Calculations on the (001) m-zirconia surface (7.8 Å thick layer) with HSE06@PBE yield a theoretical energy band gap of 5.82 eV. As measured, bulk ZrO2 (P21/c) has a band gap of 5.5 eV. Calculations on a tungsten-on-aluminum substitution (W_Al) (site 3 of 3) in ordered Al1.5Ga0.5O3 in #146 (sublattice concentration 1/12) with vdW-DF-C09 (remark: doubtful: it includes the strain energy of another functional's geometry) yield an energy of substitution of 6.56 eV. Calculations on AgCuIn4 in I422 with r2SCAN yield a density of states N(E) averaged over approximately E_F ± 0.4 eV of 0.361 states/eV per atom. Calculations on P substituting for Si in SiC in R3m (under -1% of biaxial strain in the (111) plane, 1 in 16) with PBEsol+D3(BJ) (remark: doubtful) yield a total magnetization of the cell of 0.069 Bohr magnetons and a maximum spin magnetic moment on a single atom of 0.002 Bohr magnetons. With WC, we obtain for Zn2Cd2Se2STe in #25 (remark: doubtful: it includes the strain energy of another functional's geometry) an energy of mixing ΔE_mix (reference states: Cd4Se2STe and Zn4Se2STe, both in space group Pmm2) of 13.27 meV per atom. Calculations on the (11-20) YGa2 surface in #191 (10.6 Å thick layer) with r2SCAN yield a workfunction of 4.40 eV. With r2SCAN+D3(BJ), we obtain for the (0001) hexagonal diamond tin surface (H-capped slab of thickness 7.7 Å) (remark: doubtful: it includes the strain energy of another functional's geometry) a surface energy referenced to the bulk and molecular H2 of 0.436 J m⁻². Calculations on vulcanite (CuTe) in Pmmn with PBE+D3(BJ) yield a density of states N(E) averaged over approximately E_F ± 0.2 eV of 0.351 states/eV per atom and an average Fermi velocity of 7.008 10⁵ m/s.